First-principles data

- CsCl-type LiAg: PBE cell volume per atom 16.0 A^3/atom; vs experimental value: volume 15.90 Å³/atom (diffraction)
- Ag2 Co1 Cu1 (Ama2), ε_[010] = -2%, uniaxial: SevenNet-l3i5 (machine-learned potential) cell volume per atom 14.8 A^3/atom
- Mg1 O6 Zn5 (Cm), ε_[100] = -2.4%, uniaxial: rigid-ion Morse (force field) cell volume per atom 11.6 A^3/atom
- W2SO9 (Cmmm), at 3 GPa: SevenNet-l3i5 (machine-learned potential) cell volume per atom 13.4 A^3/atom
- Cs2 N2 Se1 Zn3 (P6/mmm), at 3 GPa: LDA cell volume per atom 25.2 A^3/atom
- CdZnSe2 (P3m1): r2SCAN+D4 cell volume per atom 25.5 A^3/atom
- Mn8 Ni6 P7 (P-6): PBE cell volume per atom 11.9 A^3/atom
- Sn2Si3Ge5 (I-4m2), +3% biaxial strain in the (100) plane: LAK cell volume per atom 26.5 A^3/atom
- Br2 Cd3 Cl2 F2 (Fmmm), ε_[010] = +1%, uniaxial: PET-OMAD-S+D3(BJ) (machine-learned potential) cell volume per atom 27.5 A^3/atom
- tetragonal ZrO$_{2}$, ε_[110] = +1%, uniaxial: rigid-ion Morse (force field) (remark: doubtful) cell volume per atom 11.1 A^3/atom; vs experimental value: unstrained ZrO2 (P42/nmc): volume 11.16 Å³/atom (diffraction)
- hexagonal CuS, ε_[0001] = +1.2%, uniaxial: revPBE cell volume per atom 18.1 A^3/atom; vs experimental value: unstrained CuS (P63/mmc): volume 16.97 Å³/atom (diffraction)
- Co1 Ni4 Si10 (C2/m), ε_[010] = +1.5%, uniaxial: MACE-MPA-0 (machine-learned potential) cell volume per atom 13.4 A^3/atom